| crystal | space group | system | method | computed bandgap energy [eV] | experimental value |
|---|---|---|---|---|---|
| GeLa3S2 | P-3m1 | - | HSE06 | 0.0 | - |
| CdCl6CsTl | P312 | +1.5% biaxial strain in the (0001) plane | r2SCAN+rVV10 | 2.8 | - |
| CdPb5S2Se4 | P1 | - | HISS+SOC | 0.8 | - |
| MgHg4STe4 | I-4m2 | at 4.5 GPa | HISS+SOC | 0.8 | - |
| InGa3N4 | P-43m | - | CAM-B3LYP | 5.0 | In0.25Ga0.75N (alloy, wurtzite, P63mc): band gap 2.71 eV (film, spectroscopic ellipsometry) |
| wurtzite lithium iodide | - | - | r2SCANh | 5.6 | LiI (P63mc): optical gap 6.12 eV (film, exciton spectrum) |
| CoGeTi | P-62m | +2.4% biaxial strain in the (0001) plane | r2SCAN | 0.0 | - |
| ZnZrO3 | R-3 | - | vdW-DF-cx | 4.0 | - |